Computed values

Crystal, Symmetry, System, Method, Remark, Result, experiment
NiTi, P2_1/m, -1% axial strain in the [100] direction, LDA, -, density of states N(E) averaged over approximately E_F ± 0.2 eV 0.761 states/eV per atom; average v_F 1.962 10⁵ m/s; energy difference ΔE with respect to the unstrained lattice 0.400 meV per atom; uniaxial stress σ (positive in tension) -1.049 GPa, -
YLuO3, Pnma, -, WC, -, calculated minimum direct band gap 4.198 eV, -
NaAlSe2, C2/c, -, r²SCAN, -, E_form -1.22 eV per atom, -
MgMo2Si2, P4/mbm, -, GGA-PBEsol, -, calculated band-gap energy 0.00 eV, -
BaPd2Au, R-3m, -, LDA, -, density of states N(E) averaged over approximately E_F ± 0.2 eV 0.388 states/eV per atom; average v_F 7.416 10⁵ m/s, -
Na2Mg2SbP, P4/nmm, "m/n superlattice, m = 2, n = 2", GGA-PBEsol, doubtful, "one-third of the trace of the high-frequency dielectric tensor 8.336; κ_l,avg (300 K) 1.439 W/m·K; lattice thermal conductivity perpendicular to the c axis at room temperature 1.788 W/m·K; κ_L,c(300 K) 0.740 W/m·K; direction-averaged lattice contribution to the thermal conductivity at room temperature with every element isotopically pure 1.479 W/m·K; n_∞ (orientational average) 2.887", -
Zn2Cd4SeTe5, P3m1, -, GGA-PBEsol, without LO-TO splitting, highest-frequency Γ mode without LO–TO splitting 215 1/cm, -
Ti2InC MAX phase, -, -0.75% axial strain in the [0001] direction, HSE, -, calculated band-gap energy 0.00 eV, "unstrained Ti2InC (P63/mmc): band gap 0 eV (a metal, no gap)"
Zn2GaAl3O8, R-3m, -, PET-MAD-S 1.6 (machine-learned potential), -, B_0 193 GPa, -
Cd6ZrO8, Fm-3m, -, r²SCAN, -, electron band mass 0.21 m_e, -
RbKCaSnO4, P2/m, "+3% biaxial strain parallel to (001), zero out-of-plane strain", r²SCAN, -, lowest optical-branch frequency at the BZ center (negative for an imaginary mode) 64.89 1/cm; one-third of the trace of the high-frequency dielectric tensor 3.441; n_∞ (orientational average) 1.855, -
BaSr5Si2O10, Fmm2, "-3.6% biaxial strain parallel to (001), zero out-of-plane strain", HSE, -, calculated band-gap energy 5.40 eV, -
ScSi2, P2_1/m, -, r²SCAN, -, mean atomic volume 16.9 Å3/atom, ScSi2 (P6/mmm): volume 15.02 Å³/atom (diffraction)
AuNi2Si, I4/mcm, -, SCAN, doubtful: it includes the strain energy of another functional's geometry, E_form -0.27 eV per atom, -
Au5Cu, P4/mmm, -, PET-OMAD-S (machine-learned potential), -, lowest optical-branch frequency at the BZ center (negative for an imaginary mode) 35.97 1/cm, -
Cd3Hg3Se2S4, Cm, -, Stillinger-Weber (force field), -, B_0 61 GPa, -